First-principles data

[r²SCAN] CaSc2Pt3 intermetallic (#123), uniaxial [001] strain of +3%: cell volume per atom = 19 Å³ per atom
[MACE-MPA-0 (machine-learned potential)] Hg3Zn5S5Se3 (P3m1): cell volume per atom = 24 Å³ per atom
[GGA-PBEsol] In3PAsSb (#6), uniaxial [100] strain of -1.2%: cell volume per atom = 29 Å³ per atom
[GGA-PBEsol] calcium europium aluminum germanide (CaEu2Al6Ge6) (#162), -1.5% equibiaxial strain in (0001): cell volume per atom = 21 Å³ per atom
[HSE] gold silver sulfide (AuAgS4) (#13), +2% equibiaxial strain in (001): cell volume per atom = 22 Å³ per atom
[PET-OMat-S (machine-learned potential)] BaAgNiAl5 intermetallic (#44): cell volume per atom = 20 Å³ per atom
[r²SCAN] V3Co7 intermetallic (#12), +0.5% equibiaxial strain in (100): cell volume per atom = 11 Å³ per atom
[optB88-vdW] nickel telluride (NiTe2) (#166): cell volume per atom = 26 Å³ per atom [observed: NiTe2 (P-3m1): volume = 22.94 Å³/atom (diffraction)]
[GGA-PBEsol] Mn2CoAl3 (P4/mmm), -3% biaxial strain in the (001) plane: cell volume per atom = 12 Å³ per atom
[vdW-DF2] Ga2Al2AsSb3 (#5): cell volume per atom = 31 Å³ per atom
[GGA-PBEsol] Ag7In3 (C2/m): cell volume per atom = 18 Å³ per atom
[r²SCAN] Ni5Ag4 intermetallic (#87): cell volume per atom = 14 Å³ per atom
[PET-OMat-S (machine-learned potential)] ScHf2Fe9 intermetallic (#166): cell volume per atom = 14 Å³ per atom
[GGA-PBEsol] Lu3NiGa2Al3 intermetallic (#189): cell volume per atom = 18 Å³ per atom
[HSE] CuCd2GaTe4 (I-42m): cell volume per atom = 31 Å³ per atom
[SevenNet-0 (machine-learned potential)] strontium magnesium telluride (Sr2MgTe3) (#164), P3m1 atomic arrangement with 17% mixed pairs: cell volume per atom = 34 Å³ per atom